{"formula": "tin telluride (SnTe₂)", "sg": "Pnnm, orthorhombic", "xc": "r2SCAN+SOC", "atomic volume [Å³ per atom]": 36.1}
{"formula": "intermetallic Sr₂CuZn", "sg": "Amm2, orthorhombic", "xc": "DFT (PBEsol)", "atomic volume [Å³ per atom]": 28.6}
{"formula": "nickel boride (Ni₂B)", "sg": "I4/mcm, tetragonal", "case": "(001) biaxial strain, ε = +2%", "xc": "DFT (PBEsol)", "atomic volume [Å³ per atom]": 8.7, "experiment": "unstrained Ni2B (I4/mcm): volume = 8.82 Å³/atom (diffraction)"}
{"formula": "Mo₂SSe₂Te₃W", "sg": "Cm, monoclinic", "case": "(001) biaxial strain, ε = -3%", "xc": "r2SCAN+rVV10", "atomic volume [Å³ per atom]": 22.3}